Formula  Symmetry  System  Theory  Remark  Result  experiment
In3GaP4  Pm  S substituting for P (site 3 of 4), 1 in 16  DFT-HSE06  -  theoretical maximum gap around the Fermi energy 1.431 eV; theoretical E_LUMO − E_HOMO 0.000 eV  In0.75Ga0.25P (P63mc): band gap = 1.6 eV (nanostructure, 10 K, photoluminescence assigned to band-to-band emission)
K2ThSnSe4  P2/m, #10  neutral hydrogen at an interstitial site (H_i), 32-atom supercell, elemental reference states  DFT-PBEsol  -  energy of formation 1.50 eV  -
FeSi-type RuSi  P213, #198  silicon-site tellurium (Te_Si), substituted fraction x = 1/16  PET-OMat-S+D3(BJ) (machine-learned potential)  -  energy of substitution 2.50 eV  -
L12 Fe3Ga  Pm-3m, #221  iron-site tungsten (W_Fe), substituted fraction x = 1/24  DFT-PBEsol  -  energy of substitution 0.96 eV  -
NbCoB2  Pnma, #62  cobalt-site zinc (Zn_Co), substituted fraction x = 1/8  DFT-r2SCAN  -  lattice parameter a 5.976 Å; unit cell dimension b 3.135 Å; lattice parameter c 8.174 Å; average of the 5 shortest interatomic distances from the doping site 2.153 Å; change in average atomic volume 0.933 %  -
MnSeF  P3m1  sheet, 4 layers  LDA+U  doubtful  workfunction 5.98 eV  -
Cu5Zn2Al  -  (100) film, about 7 Å thick ({110} on the underlying tetragonal axes), with In for the outermost Al  HISS  -  workfunction 4.37 eV  -
LuZnSn2  -  thin (100)-oriented layer, ca. 8 Å thick, outermost lutetium exchanged for yttrium  DFT-PBEsol  -  theoretical E_gap 0.00 eV  -
InGa4P2Sb3  R3m, #160  (11-20) slab, 6.3 Å thick film  DFT (LDA)  -  electron affinity χ 4.82 eV  -
TiSi  Cmcm, #63  -  DFT-r2SCAN  -  ΔEf -0.80 eV atom⁻¹  TiSi (Pnma): formation enthalpy = -145 kJ/mol, or -0.752 eV/atom (direct reaction calorimetry)
RbKN4  C2/m, #12  (010) slab, 8.9 Å thick film  SOGGA  -  electronic DOS in a window of about ±0.2 eV centered on the Fermi energy 0.740 states/eV per atom  -
Ag3ZrSe4  Fmm2, #42  -  DFT-PBEsol  -  V/N 26.3 Å³/atom  -